W2Te3 in Cm, no. 8; r2SCAN+rVV10; formation enthalpy 0.0 eV/atom
Fe4VSi2 in P4_2/mnm, no. 136, double counting: fixed, bands: r2scan, kelvin: 600; r2SCAN+DMFT at 600 K with a fixed double counting; magnetic-ion share of the DMFT DOS at the gap edge where that share is smaller (0 if gapless or if a wide band sets the gap) 0.00 %
V3Cu4O8 in R3, no. 146; r2SCAN+U; formation enthalpy -1.7 eV/atom
Os2MnO6 in C2/m, no. 12; r²SCAN; bulk elastic modulus 149 GPa
orthorhombic SnMgN2; r²SCAN; formation enthalpy -0.5 eV/atom
InAgS2 in R3m, no. 160; r²SCAN; magnetic moment 0.0 Bohr magnetons per atom
ZrSrBaO4 in C2/m, no. 12; r²SCAN; formation enthalpy -3.4 eV/atom
ReK2Cl2F4 in P2_1/m, no. 11; r²SCAN; theoretical direct band gap 2.32 eV
Cu2PtPd in Fm-3m, no. 225; r²SCAN; formation enthalpy -0.1 eV/atom
GaPd6Ni in P4/mmm, no. 123, double counting: fixed, bands: pbesol, kelvin: 600; PBEsol+DMFT at 600 K with a fixed double counting; magnetic-ion share of the DMFT DOS at the gap edge where that share is smaller (0 if gapless or if a wide band sets the gap) 0.00 %
Hg2La in P6/mmm, no. 191; r²SCAN; mean atomic volume 27 Å^3/atom; vs lab value: volume 25.83 Å³/atom (diffraction)
AlGaAg2O4 in C2/c, no. 15; r²SCAN; magnetic moment 0.0 Bohr magnetons per atom
Bi2GaZr5 in I4/mcm, no. 140; r2SCAN+rVV10; magnetic moment 0.0 Bohr magnetons per atom
NbGaCoS4 in Pm, no. 6; r2SCAN+rVV10; energy by which FM order is favored over the best competing order -133 meV per magnetic atom
La2NiO3(O2) in Cc; r2SCAN+U; theoretical direct band gap 3.10 eV
CdTeO2F2 in I4_1md, no. 109; r2SCANh; mean atomic volume 16 Å^3/atom
TaTi2N2 in Cmc2_1, no. 36; r²SCAN; mass density 8.83 g cm⁻³; decomposition energy (negative if stable) 31 meV atom⁻¹; E_coh 6.92 eV/atom; N(E_F) 0.49 per eV per atom
Co5Si3 in P63/mcm; r²SCAN; bulk elastic modulus 197 GPa
ScMoCrMn3 in P63mc; r²SCAN; formation enthalpy 0.0 eV/atom
LiSiBO4 in R3, (11-20) surface; r²SCAN; surface energy per unit area 1.1 J/m²
NiCoMnMo4B7N7SeS7Br3Cl3 in P-3, (0001) surface; r2SCAN+rVV10; surface energy per unit area 0.1 J/m²
NiCaN2 in C2/m, no. 12; PET-OMat, harmonic, on a structure that the potential relaxed and DFT didn't; lowest zone-center optical phonon frequency (MLIP, imaginary shown as negative) 88 cm-1; maximum phonon frequency at Γ from a machine-learned interatomic potential (no NAC) 1947 cm-1; lowest phonon frequency at cell-doubling wavevectors from a machine-learning potential (negative if imaginary) 34 cm-1; wavenumber of the largest imaginary mode from a machine-learned force field (written as negative, 0 if absent) 0 cm-1; highest phonon wavenumber calculated with a machine-learning force field 1947 cm-1; average phonon frequency from a machine-learning interatomic potential 376 cm-1
YPtCrO5 in Pbam; r2SCAN+U; formation enthalpy -2.3 eV/atom
PdScTe3 in R-3; r2SCAN+rVV10; magnetic moment 0.0 Bohr magnetons per atom
LiTiO2 in C2/m; GGA-PBEsol; theoretical VBM–CBM gap 0.0 eV
Re2Mo6WC9 in P-6m2, no. 187; r²SCAN; formation enthalpy -0.1 eV/atom
Sn3InMgCs3 in P2_1/m, no. 11; r²SCAN; mass density 4.01 g cm⁻³; decomposition energy (negative if stable) 37 meV atom⁻¹; E_coh 2.31 eV/atom
CuAl2SbO6 in P3; r2SCAN+rVV10; mean atomic volume 10 Å^3/atom
Au4Rb3Cs in R-3m, no. 166; HSE; theoretical VBM–CBM gap 2.6 eV
Fe4CoNiPd2Al8 in P3m1; PBEsol+DMFT at 600 K with a fixed double counting, paramagnetic; charge gap of the paramagnetic DMFT solution 0.0 eV; maximum DMFT instantaneous local moment √⟨m_z²⟩ 2.62 μ_B; DMFT long-time local moment along one axis in the paramagnetic state, maximum over sites 2.31 μ_B
ZrRaO3 in Pm-3m, no. 221; AFQMC on cohesion (against r2SCAN); auxiliary-field quantum Monte Carlo correction to the cohesive energy 0.08 eV/atom
RuCoBaH6 in Cc, no. 9; r2SCANh; theoretical VBM–CBM gap 2.1 eV